Calculated properties

In$_{3}$GaAl$_{2}$Sb$_{6}$ (space group #3), neutral V$_\text{In}$ (site 2 of 2), 24-atom simulation cell by HSE → computed widest gap in the density of states around E$_{F}$ 0.582 eV, computed highest occupied to lowest unoccupied eigenvalue gap 0.000 eV
Sc$_{3}$GaAl$_{2}$N$_{6}$ (space group #6), neutral V$_\text{N}$ (site 4 of 6), 24-atom simulation cell by HSE → computed widest gap in the density of states around E$_{F}$ 1.526 eV, computed highest occupied to lowest unoccupied eigenvalue gap 0.000 eV
Li4NbFe3O12 (space group P2), neutral Fe vacancy (site 2 of 3), 40-atom cell by HSE (remark: not the ground state; doubtful) → computed widest gap in the density of states around E$_{F}$ 0.435 eV
wolframite-type MgMoO4 (space group P2/c), Ag substituting for Mo, 12.5% Ag by r²SCAN → computed widest gap in the density of states around E$_{F}$ 1.195 eV, computed highest occupied to lowest unoccupied eigenvalue gap 0.000 eV [experiment: undoped MgMoO4 (C2/m): band gap 4.97 eV (single crystal, optical absorption edge)]
triclinic CuWO$_{4}$ (space group #2), Se$_\text{W}$, 1/4 substitution by r²SCAN0 (remark: not the ground state) → computed widest gap in the density of states around E$_{F}$ 4.286 eV, computed highest occupied to lowest unoccupied eigenvalue gap 4.286 eV, M$_{tot}$ per cell 4 μB, maximum site-projected spin moment 0.833 μB [experiment: undoped CuWO4 (P-1): band gap 2.25 eV]
Tl$_{3}$PO$_{4}$ (space group #173), Si$_\text{P}$, 1/4 substitution by r²SCAN → computed widest gap in the density of states around E$_{F}$ 2.907 eV, computed highest occupied to lowest unoccupied eigenvalue gap 0.000 eV
CaTaNO2 (space group #140) by HSE → computed widest gap in the density of states around E$_{F}$ 2.342 eV, computed highest occupied to lowest unoccupied eigenvalue gap 2.342 eV [experiment: CaTaNO2 (alloy, Pnma): band gap 2.44 eV]
Rb$_{2}$MgCdF$_{6}$ (space group #225) by DD-PBE0 → computed widest gap in the density of states around E$_{F}$ 10.46 eV, computed highest occupied to lowest unoccupied eigenvalue gap 10.46 eV
K$_{5}$AuO$_{2}$Te (space group #123), Pb$_\text{Au}$, 1/4 substitution by PBE0 → computed widest gap in the density of states around E$_{F}$ 1.767 eV, computed highest occupied to lowest unoccupied eigenvalue gap 1.767 eV, M$_{tot}$ per cell 1 μB, maximum site-projected spin moment 0.064 μB
ordered In$_{0.875}$Ga$_{0.125}$Sb (space group #25), neutral V$_\text{In}$ (site 1 of 5), 32-atom simulation cell by HSE → computed widest gap in the density of states around E$_{F}$ 0.213 eV, computed highest occupied to lowest unoccupied eigenvalue gap 0.000 eV
InGaPAs (space group #115), neutral P$_\text{As}$, 32-atom simulation cell by HSE → computed widest gap in the density of states around E$_{F}$ 1.204 eV, computed highest occupied to lowest unoccupied eigenvalue gap 1.204 eV
Al$_{8}$NP$_{7}$ (space group #115) by GW (G₀W₀@r²SCAN) → computed widest gap in the density of states around E$_{F}$ 1.714 eV, computed highest occupied to lowest unoccupied eigenvalue gap 1.714 eV